Computed values

Measurements on TiSi2 (Fddd) find a bulk modulus of 148.9 GPa (single crystal, Hill average of Nakamura's measured elastic constants). Within DFT (r2SCAN), TiSi2 in Cmcm is found to have a B0 of 139 GPa.